CsBa2Cr2F11 (I4/mmm): theory against experiment

Volume. Calculations give 17.23 Å³/atom with r²SCAN+U, 17.17 Å³/atom with r2SCAN meta-GGA and 17.92 Å³/atom with DFT (PBE). Experiment gives 17.24 Å³/atom (293 K, diffraction).